First-principles data

InGaNAs (P3m1, No. 156) / PBE / formation energy per atom: 0.2 eV/atom
WRu3 (P63/mmc, No. 194) / PBEsol / formation energy per atom: -0.1 eV/atom
BaHg (Pm-3m, No. 221) / PBE+D3 / formation energy per atom: -0.5 eV/atom
NbWMo2S8 (Pmm2, No. 25) / PBE+D3(BJ) / formation energy per atom: -1.0 eV/atom
NaLiMn2Te4 (Pm, No. 6) / MACE-MPA-0 (machine-learned potential) / formation energy per atom: -0.4 eV/atom
Sn3Si2GeSe12 (P1, No. 1) / PBE+D3 (remark: doubtful: it includes the strain energy of another functional's geometry) / formation energy per atom: -0.3 eV/atom
SrAl2ZrO6 (P4/mmm) / PBEsol (remark: doubtful: it includes the strain energy of another functional's geometry) / formation energy per atom: -3.0 eV/atom
τ-boride Ta2Co21B6 / PBE / formation energy per atom: -0.3 eV/atom
Li3VS4 (P-43m) / PBEsol / formation energy per atom: -1.1 eV/atom
Ge2SbAlTe5 (P3m1, No. 156), P3m1 chemical order, 30% hetero-pairs / rev-vdW-DF2 / formation energy per atom: -0.2 eV/atom
CoRu3Si8 (Cmmm, No. 65) / MACE-MPA-0 (machine-learned potential) (remark: doubtful: it relaxed to a cell whose proportions differ from the given one's by over 8%) / formation energy per atom: -0.4 eV/atom
In4GaSb3N2 (Imm2, No. 44) / PBE / formation energy per atom: 0.1 eV/atom
AgCu3Ru2S6 (C2/m, No. 12) / MS2 (remark: doubtful: it includes the strain energy of another functional's geometry) / formation energy per atom: 0.0 eV/atom
ZnSnSe2 (Pm, No. 6) / MACE-MPA-0 (machine-learned potential) / formation energy per atom: -0.5 eV/atom
L12-ordered Fe3Au / LDA / formation energy per atom: 0.2 eV/atom
AuAg7InPb (Pm, No. 6) / PBEsol / formation energy per atom: 0.1 eV/atom
TiO2 (Pnma, No. 62) / PBE / formation energy per atom: -3.1 eV/atom [experiment: TiO2 (phase not stated): formation enthalpy = -909 kJ/mol (298 K)]
MgZnAl4O8 (Cm) / PBE / formation energy per atom: -2.7 eV/atom
GaNbC2 (P63mc, No. 186) / PBEsol / formation energy per atom: 0.3 eV/atom
La3Ga5VO14 (P321, No. 150) / PBE+U / formation energy per atom: -2.9 eV/atom
Ca2LaNbO6 (Pmm2, No. 25) / PBEsol / formation energy per atom: -2.9 eV/atom
KLaTi2O6 (Amm2, No. 38) / SevenNet-l3i5+D3(BJ) (machine-learned potential) / formation energy per atom: -3.1 eV/atom
rhombohedral KNbO3 (R3m) / revPBE / formation energy per atom: -2.4 eV/atom [experiment: KNbO3 (orthorhombic perovskite, Amm2): formation enthalpy = -1336 kJ/mol (powder, 298 K, oxide melt solution calorimetry with thermochemical cycle)]
CaZnO2 (R-3m, No. 166), R-3m chemical order, 38% hetero-pairs / SevenNet-0 (machine-learned potential) / formation energy per atom: -2.1 eV/atom